First-principles data

At the PBEsol level, tetragonal CuMn2InTe4 (#121) shows a V/N of 29.1 Å3/atom.

At the PBEsol level, orthorhombic Cu2NiSiSe4 (#31) shows a V/N of 19.7 Å3/atom.

According to HSE06, orthorhombic SrNi2Ga2 (#70) has a lowest zone-center optical phonon frequency (negative if imaginary) of 45.33 cm^-1.

At the r2SCAN level, GdOH (R-3m) (-1.5% biaxial strain in the (0001) plane) shows an electron band mass of 0.71 m0.

At the vdW-DF3-opt1 level, In4Te2SeS (R3m) (+1.5% biaxial strain in the (0001) plane) shows a V/N of 31.6 Å3/atom.

At the PBEsol level, tetragonal SnHg3Se4 (#121) (uniaxial strain ∥ [100]: -1%) shows a V/N of 30.9 Å3/atom.

At the MACE-MPA-0 (machine-learned potential) level, orthorhombic Ca2Pt2Zn (#71) shows a lowest zone-center optical phonon frequency (negative if imaginary) of 78.86 cm^-1.

At the r2SCAN level, FeCoPt (P63/mmc) (at 6 GPa) shows a DOS near E_F (about ±0.2 eV) of 0.276 states/eV per atom, a near-E_F spin polarization of -7.19 % and a largest atomic spin magnetic moment of 3.058 μ_B.

At the rev-vdW-DF2 level, rhombohedral Pb2Se3 (#167) shows a V/N of 31.2 Å3/atom.

At the SOGGA level, tetragonal BaLaPt (#129) (remark: without LO-TO splitting) shows a top zone-centre optical mode of 132 cm^-1.

According to ωB97X, hexagonal SrTa4O11 (#182) (at 8 gigapascals) has a computed lowest direct band-gap energy E_dir of 10.57 eV.

At the PBEsol level, trigonal YSc2O3 (#164) shows a DOS near E_F (about ±0.2 eV) of 0.391 states/eV per atom.

At the AM05 level, ZnTiF6 (Fm-3m) (at 16 GPa) shows a computed lowest direct band-gap energy E_dir of 4.472 eV.

According to r2SCAN, trigonal BaInVF6 (#156) (ferromagnetic alignment) has a V/N of 15.0 Å3/atom.

According to MACE-MPA-0+D3(BJ) (machine-learned potential), Te4As3PO2 (Cm) has a V/N of 26.5 Å3/atom.

According to EAM (force field), cubic Pd7Cu (#225) has a bulk modulus B_0 of 188 GPa.

According to HSE12s, monoclinic Sr2BiAsO2Te3 (#8) has a computed lowest direct band-gap energy E_dir of 1.468 eV.

According to MACE-MPA-0 (machine-learned potential), CrCo5 (Amm2) has a Voigt–Reuss–Hill shear modulus of 99.07 GPa, a Hill-averaged Young's modulus of 256.6 GPa, an energy relative to the Cmmm phase of -5.46 meV atom⁻¹, a VRH Poisson's ratio of 0.295, a v_L (polycrystal) of 6.194 km s⁻¹ and a S-wave velocity of the polycrystalline material of 3.339 km s⁻¹.

At the PBEsol level, hexagonal ZrV3C2N2 (#187) shows a total magnetic moment per atom of 0.18 μB per atom.

At the PBEsol level, tetragonal Cr3C2 (#127) (fixed Cr3B2 cell) shows a DOS near E_F (about ±0.2 eV) of 0.976 states/eV per atom.

At the PET-OMat-S (machine-learned potential) level, trigonal MnTiSb2 (#164) shows a V/N of 21.0 Å3/atom.

At the MACE-MPA-0 (machine-learned potential) level, LaPd2Sb (Fm-3m) shows a lowest zone-center optical phonon frequency (negative if imaginary) of 30.50 cm^-1.

According to PET-MAD-S 1.6 (machine-learned potential), tetragonal Zn3NbAu4 (#123) has a heat of formation of -0.20 eV per atom.

According to PET-OMat-S (machine-learned potential), rhombohedral RbCd4P2Bi (#166) has a lowest zone-center optical phonon frequency (negative if imaginary) of 27.55 cm^-1.

At the HSE06 level, Ag4In4Se5S3 (P1) (-2% biaxial strain in the (001) plane) shows a computed band gap E_g of 1.36 eV.

In the lab, CS2 (Cmce) at ambient pressure shows a highest zone-centre phonon of 1530 cm⁻¹ (ATR infrared). At the LDA level, tetragonal CS2 (#136) (at 0.5 gigapascals) (remark: without LO-TO splitting) shows a top zone-centre optical mode of 1526 cm^-1.

According to PBEsol, rhombohedral Ag2ScAlO4 (#166) has a computed band gap E_g of 1.63 eV.

At the r2SCAN level, AlB2-type CrB2 (P6/mmm) shows a total magnetic moment per atom of 0.67 μB per atom.

At the PET-OMat-S (machine-learned potential) level, PdCu2Sn4 (R-3m) shows a heat of formation of -0.14 eV per atom.

At the PBEsol+SOC level, tetragonal Ta2Ge (#139) shows a DOS near E_F (about ±0.2 eV) of 0.488 states/eV per atom and an average Fermi velocity of 5.013 10⁵ m/s.

According to PBEsol, hexagonal Ga2Se3 (#169) (-0.5% biaxial strain parallel to (10-10)) has a hole effective mass (harmonic mean over directions) of 0.383 m0, an energy difference ΔE with respect to the unstrained lattice of 0.426 meV atom⁻¹ and a mean in-plane stress σ_∥ (positive = tensile) of -0.403 GPa.

At the r2SCAN+D4 level, orthorhombic AgAlS2 (#38) (fixed AgAlSe2 cell) (remark: doubtful: a control may not isolate what it is meant to, or may not be quite as described) shows a median energy of optical excitations of 5.956 eV.